First-principles data

Hf2Pt2S3Se5 [Cm], sheet, 2 layers
functional: rVV10
remark: doubtful
ionization potential (IP): 5.56 eV

CaAu2GaAl, (100) film, about 8 Å thick, with In for the outermost Al
functional: DFT (r2SCAN)
work function Φ: 4.04 eV

Rh6Al6Si2Ge [R-3, #148]
functional: DFT (LDA)
theoretical band gap: 0.00 eV

VMo4 [R-3m, #166]
functional: DFT-PBEsol
density of electronic states g(E) within roughly 0.2 eV on either side of the Fermi level: 0.521 states/eV per atom
polycrystalline shear modulus in the Voigt-Reuss-Hill approximation: 121.3 GPa
polycrystalline Young's modulus (Hill): 316.0 GPa
c11: 420.0 GPa
c12: 179.7 GPa
c13: 199.7 GPa

Sr2SbBr (110) [I41/amd, #141], 9.2-Å-thick slab
functional: HISS+SOC
electron affinity (EA): 2.45 eV

V3MnGa2C2 [P3m1, #156], neutral H interstitial, vs. pure elements, 32 atoms/cell
functional: DFT (r2SCAN)
E_form: 0.58 eV

double perovskite Cs2NaBiCl6, S-for-Cl substitution, 1 out of 18
functional: hybrid DFT (HSE06)
theoretical widest band gap in the vicinity of the Fermi level: 3.663 eV
total spin magnetic moment of the cell: 1 Bohr magnetons
largest local spin magnetic moment μ_spin: 0.781 Bohr magnetons
experiment: undoped Cs2NaBiCl6 (Fm-3m): optical gap 3.42 eV (UV-vis absorption)

Mg5AgZn2 [Fmmm, #69], Cu-for-Zn substitution, 1 out of 8
functional: BEEF-vdW
substitution energy E_sub: -0.07 eV

La3ScO6 [R3, #146]
functional: r²SCAN-L
remark: doubtful: the cell isn't fully relaxed
hole effective mass (harmonic mean over directions): 1.992 m₀
La2O3–Sc2O3 mixing energy (R-3c endmembers as reference): 23.35 meV atom⁻¹

AlNbO4 (010) [C2/c, #15], 5.0-Å-thick slab
functional: r²SCAN+rVV10
specific surface energy: 1.88 J m-2

AlGeP [P3m1, #156]
functional: PET-OMAD-S+D3(BJ) (machine-learned potential)
c44: 36.54 GPa
Hill-averaged Poisson ratio: 0.277
calculated Vickers hardness (empirical relation): 6.335 GPa
aggregate compressional wave velocity VP: 6.234 km s⁻¹
polycrystalline transverse sound velocity: 3.465 km s⁻¹
Debye temperature from elastic wave velocities: 418.5 K

Sn2PtS6 [C2/m, #12]
functional: SevenNet-0+D3(BJ) (machine-learned potential)
volume: 20.7 Å3/atom